Computed values

Br2 N2 Sr2 Ti1 [I4/mmm], at 10 GPa by PBEsol => a 4.020 Å, lattice constant c 14.76 Å, density 5.721 g/cm3, average nearest-neighbor distance ⟨dNN⟩ 2.358 Å
S3 Se3 Sn2 Ti1, 2D form by r2SCAN => a 6.423 Å, average nearest-neighbor distance ⟨dNN⟩ 2.532 Å, vertical distance between the top and bottom atoms 2.944 Å
chalcopyrite copper indium diselenide, +1.5% biaxial strain in the (001) plane by PBEsol => a 5.854 Å, lattice constant c 11.37 Å, density 5.732 g/cm3, average nearest-neighbor distance ⟨dNN⟩ 2.460 Å, min. Se–1NN distance 2.404 Å, maximum distance from Se to its first-shell neighbors 2.627 Å [expt.: unstrained CuInSe2 (I-42d): density 5.75 g/cm³; unstrained CuInSe2 (tetragonal, I-42d): a = 5.782, c = 11.62 Å]
Ga1 Li1 Mg2 [Fm-3m] by PBE => a 6.665 Å, density 2.810 g/cm3, average nearest-neighbor distance ⟨dNN⟩ 2.886 Å [expt.: a = 6.569 Å (diffraction)]
AgCuAl [Imm2], at 3 GPa by PBEsol => a 3.002 Å, lattice parameter b 3.222 Å, lattice constant c 8.598 Å, density 7.923 g/cm3, average nearest-neighbor distance ⟨dNN⟩ 2.578 Å
NbCrAl [Amm2] by PBE => a 8.351 Å, lattice parameter b 4.983 Å, lattice constant c 8.595 Å
O4 Ru1 Ti1 [P2_1/c], at 5 GPa by PBEsol => a 4.815 Å, lattice parameter b 4.801 Å, lattice constant c 4.844 Å, density 6.316 g/cm3, average nearest-neighbor distance ⟨dNN⟩ 1.955 Å, min. Ti–1NN distance 1.955 Å
O4 Ti1 V1 [P2_1/m] by PBEsol => a 5.824 Å, lattice parameter b 3.669 Å, lattice constant c 8.940 Å, density 2.831 g/cm3, average nearest-neighbor distance ⟨dNN⟩ 1.787 Å, angle between the a and c axes of the conventional cell 91.48 degrees
Cd1 Mg2 S4 Zn1 [P4mm], at 1.5 GPa by PBEsol => a 3.665 Å, lattice constant c 10.36 Å, density 4.231 g/cm3, average nearest-neighbor distance ⟨dNN⟩ 2.539 Å, min. Zn–1NN distance 2.490 Å, maximum distance from Zn to its first-shell neighbors 2.592 Å
chromium(III) oxide [R-3c], -1% biaxial strain in the (0001) plane by PBEsol => a 4.805 Å, lattice constant c 13.90 Å, density 5.449 g/cm3, average nearest-neighbor distance ⟨dNN⟩ 1.935 Å, min. Cr–1NN distance 1.935 Å, maximum distance from Cr to its first-shell neighbors 1.998 Å [expt.: unstrained Cr2O3 (R-3c): a = 4.961, c = 13.599 Å; unstrained Cr2O3 (hexagonal, R-3c): density 5.22 g/cm³ (298 K)]
Mn1 O4 Ti2 [Fd-3m] by r2SCAN => a 8.567 Å, density 4.535 g/cm3, average nearest-neighbor distance ⟨dNN⟩ 2.023 Å [expt.: a = 8.6 Å (spinel, powder), density 4.37 g/cm³ (spinel, pycnometry)]
Se [P3121] by PBE+D3(BJ) => a 4.059 Å, lattice constant c 5.136 Å, density 5.367 g/cm3, average nearest-neighbor distance ⟨dNN⟩ 2.445 Å, min. Se–1NN distance 2.445 Å, maximum distance from Se to its first-shell neighbors 2.445 Å [expt.: a = 4.368, c = 4.958 Å (trigonal chain structure, x-ray diffraction), density 4.79 g/cm³ (metallic, 298 K)]
Mo4 S3 Se5 [P3m1], +0.8% biaxial strain in the (0001) plane by PBE+D3(BJ) => a 3.255 Å, lattice constant c 24.89 Å, density 6.361 g/cm3, average nearest-neighbor distance ⟨dNN⟩ 2.471 Å, min. Mo–1NN distance 2.414 Å, maximum distance from Mo to its first-shell neighbors 2.532 Å
AlB2-type vanadium diboride [P6/mmm], at 16 GPa by r2SCAN => a 2.945 Å, lattice constant c 2.953 Å, density 5.431 g/cm3, average nearest-neighbor distance ⟨dNN⟩ 1.884 Å, average V-site bond length (12 nearest neighbors) 2.252 Å [expt.: VB2 (AlB2 type, P6/mmm) at ambient pressure: a = 2.998, c = 3.057 Å; VB2 (P6/mmm) at ambient pressure: density 5 g/cm³ (given as specific gravity)]
spinel ZnCr2S4 [Fd-3m], no spin by PBE => a 9.778 Å, density 4.229 g/cm3, average nearest-neighbor distance ⟨dNN⟩ 2.301 Å [expt.: ZnCr2S4 (spinel, Fd-3m): a = 9.9 Å; ZnCr2S4 (kalininite, spinel, Fd-3m): density 4.045 g/cm³ (natural mineral with minor Cu, V and Sb, calculated from X-ray cell)]
Al1 B3 N4 [C2/m], at 2 GPa by r2SCAN+D3(BJ) => a 25.43 Å, lattice parameter b 2.598 Å, lattice constant c 4.448 Å, density 2.615 g/cm3, average nearest-neighbor distance ⟨dNN⟩ 1.491 Å, min. B–1NN distance 1.377 Å
hexagonal Co2Ge [P63/mmc], at 2 GPa by PBE => a 3.989 Å, lattice constant c 4.986 Å, density 9.209 g/cm3, average nearest-neighbor distance ⟨dNN⟩ 2.366 Å, min. Co–1NN distance 2.303 Å, maximum distance from Co to its first-shell neighbors 2.619 Å [expt.: Co2Ge (NiAs type, P63/mmc) at ambient pressure: a = 3.917, c = 5.045 Å; Co2Ge (hexagonal, P63/mmc) at ambient pressure: density 8.91 g/cm³]
Mo1 Nb1 S4 [P-3m1], -0.8% biaxial strain in the (0001) plane by r2SCAN+D3(BJ) => a 3.224 Å, lattice constant c 24.49 Å, density 4.779 g/cm3, average nearest-neighbor distance ⟨dNN⟩ 2.429 Å, min. S–1NN distance 2.412 Å, maximum distance from S to its first-shell neighbors 2.447 Å
Tm7Ni4InGe12 [P4/m] by PBE => a 10.29 Å, lattice constant c 4.202 Å
C1 Si1 Ti1 W1 [R3m] by PBE => a 3.070 Å, lattice constant c 19.34 Å, density 8.580 g/cm3, average nearest-neighbor distance ⟨dNN⟩ 2.252 Å
ZrW2TiSi4 [Pmm2], at 4 GPa by r2SCAN => a 3.178 Å, lattice parameter b 7.810 Å, lattice constant c 4.907 Å, density 8.441 g/cm3, average nearest-neighbor distance ⟨dNN⟩ 2.569 Å, min. Si–1NN distance 2.536 Å
Ta2O5 [I4/mmm], at 6 GPa by PBEsol => a 5.225 Å, lattice constant c 9.315 Å, density 5.770 g/cm3, average nearest-neighbor distance ⟨dNN⟩ 1.885 Å, min. O–1NN distance 1.857 Å, maximum distance from O to its first-shell neighbors 1.907 Å [expt.: Ta2O5 (phase not stated) at ambient pressure: density 8.311 g/cm³]
B6 Ho1 Mn12 [R-3m] by PBE => a 9.532 Å, lattice constant c 7.450 Å
Hf1 Si4 Ta1 V2 [Pmmm], at 4 GPa by PBEsol => a 3.451 Å, lattice parameter b 4.339 Å, lattice constant c 7.547 Å, density 8.430 g/cm3, average nearest-neighbor distance ⟨dNN⟩ 2.546 Å, average Hf-site bond length (12 nearest neighbors) 2.748 Å